{"compound": "Mg3AgGa2Al3", "space_group": "P-62m", "method": "WC", "density of states within about 0.2 eV of the Fermi level [states/eV per atom]": 0.345}
{"compound": "Ti3Ir2Ga3", "space_group": "P-62m", "method": "DFT (PBEsol)", "bulk modulus [GPa]": 164}
{"compound": "Hf6MoWCo4", "space_group": "I4/mmm", "system": "on the lattice of Al6MoWCo4", "method": "r2SCAN meta-GGA", "density of states within about 0.4 eV of the Fermi level [states/eV per atom]": 0.800}
{"compound": "Ag2TeI4", "space_group": "I4/m", "system": "ε_biax = -0.8% in the (100) plane", "method": "MACE-MPA-0 (machine-learned potential)", "remark": "without LO-TO splitting", "highest zone-center phonon [cm-1]": 131}
{"compound": "LiAsSe2", "space_group": "R3m", "method": "DFT-LDA", "volume [Å³/atom]": 20, "measured": "LiAsSe2 (Cc): volume = 21.74 Å³/atom (100 K, diffraction)"}
{"compound": "YAuOSe", "space_group": "Cmme", "method": "DFT (PBEsol)", "remark": "without LO-TO splitting", "highest zone-center phonon [cm-1]": 492}
{"compound": "ErScO2", "space_group": "R-3m", "method": "DFT (PBEsol)", "lattice constant a [Å]": 3.504, "lattice constant c [Å]": 18.30, "density [g/cm³]": 6.252, "mean distance to the nearest neighbour [Å]": 2.054}
{"compound": "MoRh2Al", "space_group": "P4/mmm", "method": "r2SCAN+rVV10", "remark": "doubtful: it includes the strain energy of another functional's geometry", "formation energy [eV/atom]": -0.7}